DFT results

We ran PBEsol on Co2Ni3Pt (space group R-3m) and found that its formation energy is 0.0 eV/atom.
We ran MACE-MPA-0 (machine-learned potential) on GaIr4Ni3 (space group I4/mmm) and found that its formation energy is 0.0 eV/atom.
When ordered TiI2.5Br0.5 (space group Amm2) (+3% biaxial strain in the (001) plane) is calculated with r2SCAN+D3(BJ), the energy relative to the unstrained cell is 7.485 meV/atom and the mean in-plane stress, positive in tension is 1.177 GPa.
We ran mBEEF on LaO6Ru2Sc (space group C2/m) (remark: doubtful: it includes the strain energy of another functional's geometry) and found that its formation energy is -2.0 eV/atom.
When AsBaCdF (space group P4/nmm) (+0.75% uniaxial strain along [001]) is calculated with PBEsol, the lattice constant a is 4.378 Å, the lattice constant c is 9.523 Å, the density is 6.253 g/cm³, the mean distance to the nearest neighbour is 2.707 Å, the shortest distance from Ba to its first shell of neighbours is 2.643 Å and the longest distance from Ba to its first shell of neighbours is 2.643 Å. In the lab, unstrained AsBaCdF (P4/nmm) shows a = 4.401 Å (powder).
When 1T-PdS2 is calculated with vdW-DF-cx, the density of states within about 0.2 eV of the Fermi level is 0.358 states/eV per atom, the mean Fermi velocity is 4.899 10⁵ m/s, the shear modulus (Hill average) is 40.82 GPa, the Young's modulus (Hill average) is 104.0 GPa, the elastic constant C11 is 177.4 GPa and the elastic constant C12 is 66.42 GPa.
We ran HSE06 on Na2NiO4Pb (space group P2/m) and found that its formation energy is -1.3 eV/atom.
When ZnHg4Se2Te3 (space group I-4m2) (+0.5% biaxial strain in the (001) plane) is calculated with HSE06, the calculated band gap is 0.2 eV.
We ran r2SCAN on CoFe3Si4 (space group R3) and found that its density of states within about 0.2 eV of the Fermi level is 0.403 states/eV per atom, its spin polarisation near the Fermi level is -68.09 % and its largest spin moment on one atom is 1.161 μB.
We ran PET-OMat-S (machine-learned potential) on tetragonal BCr (at 10 GPa) and found that its volume is 8 Å³/atom. As measured, BCr (Cmcm) at ambient pressure has a volume of 8.50 Å³/atom (diffraction).
When CrN4TiZr2 (space group R3m) is calculated with HSE06, the magnetic moment is 0.3 μB/atom.
We ran MS-B86bl on EuPd2Si2 (space group P4/nmm) and found that its magnetic moment is 1.4 μB/atom.
When F2RbTl (space group Amm2) is calculated with r2SCAN, the volume is 23 Å³/atom.
We ran HSE06+D3(BJ) on In3Ga5Se5S3 (space group P3m1) (+1.5% biaxial strain in the (0001) plane) and found that its calculated smallest direct gap is 1.344 eV.
When U2Ir2In (space group P4/mbm) is calculated with rev-vdW-DF2+SOC, the calculated band gap is 0.0 eV.
We ran r2SCAN+rVV10 on ordered SnS0.5Se0.5 (space group Pmc21) and found that its electron effective mass is 0.25 m_e.